First-principles data

HfSTe (space group P-6m2) by PBE+D3(BJ) => mean density of states in a window of roughly ±0.2 eV centred on EF 0.511 states/eV per atom
ZnSiO3 (space group C2/m) by MACE-MPA-0+D3(BJ) (machine-learned potential) => bulk modulus B0 97 GPa [observed: ZnSiO3 (ilmenite): bulk modulus = 216 GPa (K' assumed 4, static compression XRD)]
VNb3N4 (space group R-3m) by PET-OMat-S (machine-learned potential) => cell volume per atom 10.5 Å³/atom
Ga4AlP4As (space group R3m) by DFT-LDA => E_form -0.42 eV per atom
ScSbSe2Te (space group P2/m) by PET-MAD-S 1.6+D3(BJ) (machine-learned potential) (remark: without LO-TO splitting) => maximum zone-center phonon frequency (no LO-TO splitting) 258 1/cm
TiAs (space group P63/mmc), -1% (0001) biaxial strain by GGA-PBE => mean density of states in a window of roughly ±0.2 eV centred on EF 0.453 states/eV per atom, energy relative to the unstrained structure 2.037 meV per atom, average of the two in-plane principal stresses (tension taken as positive) -1.777 GPa
GeC5 (space group P3m1) by GFN1-xTB (tight binding) => theoretical minimum vertical band gap 1.693 eV
Li6ZnO4 (space group P42/nmc), +1.5% (001) biaxial strain by GGA-PBE => minimum optical phonon frequency ω_min at the Γ point (imaginary modes negative) 131.4 1/cm
LiHS (space group Pmc21), -2% uniaxial strain along [010] by MACE-MPA-0 (machine-learned potential) => cell volume per atom 15.8 Å³/atom [observed: unstrained LiHS (Pmc21): volume = 15.81 Å³/atom (diffraction)]
Cs2PbGeI6 (space group P4/mmm) by GGA-PBE => theoretical minimum vertical band gap 0.835 eV
Nb2TiVO8 (space group C2/m) by PET-OMat-S (machine-learned potential) (remark: without LO-TO splitting) => maximum zone-center phonon frequency (no LO-TO splitting) 690 1/cm
GeSiC2 (space group P-6m2), +1% strain along [0001], no Poisson relaxation by HSE06@PBE => theoretical energy band gap 2.14 eV
Cd5Se2Te3 (space group Cm) by GGA-PBEsol => theoretical energy band gap 0.27 eV [observed: CdSe0.4Te0.6 (alloy): band gap = 1.32 eV (minimum of gap versus composition)]
Ga2AsP (space group Cm), +1% axial strain in the [001] direction by GGA-PBEsol => harmonic average of the effective mass of holes over crystal directions 0.170 m_e, energy relative to the unstrained structure 0.982 meV per atom, uniaxial stress (+ tensile, − compressive) 1.577 GPa
Hg2TeS (space group Fmmm) by r²SCAN => cell volume per atom 26.5 Å³/atom
Nb4ZrCN4 (space group R3m), at 7.5 GPa by r²SCAN => cell volume per atom 10.8 Å³/atom
ReSnTe4 (space group P3m1) by LAK => mean density of states in a window of roughly ±0.2 eV centred on EF 0.775 states/eV per atom
CoPdSi2 (space group P21), -1.2% axial strain in the [100] direction by PW91 => theoretical energy band gap 0.00 eV
Ru2CoNi (space group P3m1) by PET-OMat-S (machine-learned potential) => Voigt–Reuss–Hill shear modulus 116.2 GPa, VRH Young's modulus 298.3 GPa, stiffness matrix element C11 407.5 GPa, stiffness matrix element C12 154.4 GPa, stiffness matrix element C13 132.7 GPa, stiffness matrix element C33 411.1 GPa
LaYAl2O6 (space group P4/mmm) by PBE0@PBE => theoretical minimum vertical band gap 5.792 eV
Li4Fe3NiO8 (space group R-3m), -3.6% (0001) biaxial strain by GGA-PBEsol => theoretical energy band gap 0.00 eV
InP (space group R-3m) by HSE06@PBE => theoretical energy band gap 1.10 eV [observed: InP (zinc blende, F-43m): band gap = 1.34 eV (300 K)]
Al3B5N8 (space group Cm), -2% uniaxial strain along [100] by r²SCAN => electron band mass 0.40 m_e
B2PN, 2D form, uniaxially strained by +0.8% along a shortest lattice vector by LAK (remark: doubtful: the differences between the cells may be largely numerical noise or rounding) => electron band mass 0.60 m_e